First-principles data

Al2NP in R3m / PBE+D3 (remark: doubtful: the k-mesh, or the interpolation on it, may be too coarse) / elastic modulus C44: 54.40 GPa
BaSrTi₂O₆ in #123, +1.5% axial strain in the [001] direction / PBEsol (remark: doubtful) / harmonic mean of the directional hole effective masses: 1.125 mₑ
Ni2InBi in P4mm, at 4 GPa / PBEsol / D(E) averaged from about 0.2 eV below to about 0.2 eV above EF: 0.414 states/eV per atom / mean carrier speed at the Fermi energy: 5.362 10⁵ m/s
layered perovskite Sr2MoO4 in I4/mmm, on the lattice of Sr2SnO4 / SCAN / D(E) averaged from about 0.2 eV below to about 0.2 eV above EF: 0.273 states/eV per atom / near-EF spin polarization: 82.60 % / maximum local spin moment: 1.497 μ_B
GaN, (112̄0)-plane biaxial strain: +3%, cell clamped out of plane / GW (G0W0 from PBE) / theoretical bandgap: 2.5 eV; vs observed: unstrained GaN (2H, P63mc): band gap 3.39 eV (direct)
In₃Al₂P₄Sb in #1, constrained to the In₃Al₂As₄Sb lattice / PBEsol / average nearest-neighbor distance ⟨dNN⟩: 2.527 Å / mean bond length between the P site and its 4 nearest neighbours: 2.572 Å
HfO₂ in #164, +3.6% shear deformation between [112̄0] and [0001] / PBE+D3(BJ) (remark: without LO-TO splitting) / ω_max(Γ): 556 cm-1; vs observed: unstrained HfO2 (P21/c): highest zone-centre phonon 773 cm⁻¹ (Raman scattering)
CaMg₂Sb₂ in #164 / PET-MAD-S 1.6 (machine-learned potential) / atomic volume: 28 Å³ per atom; vs observed: volume 28.51 Å³/atom (diffraction)
MgCdPCl in #25 / PBE / E_f: -0.7 eV/atom
wurtzite AlAs in P63mc / PET-OMAD-S (machine-learned potential) / atomic volume: 23 Å³ per atom; vs observed: AlAs (F-43m): volume 22.67 Å³/atom (diffraction)
Fe₃Co₈Pd in #10, (010)-plane biaxial strain: +2%, cell clamped out of plane / PBEsol (remark: doubtful) / strain energy per atom: 12.14 meV/atom
In₄PAs₂Sb in #25 / PBEsol / theoretical density: 5.457 g/cm^3 / average nearest-neighbor distance ⟨dNN⟩: 2.617 Å / unit cell dimension a: 4.341 Å / unit-cell parameter b: 8.717 Å / unit-cell parameter c: 6.127 Å / mean bond length between the In site and its 4 nearest neighbours: 2.663 Å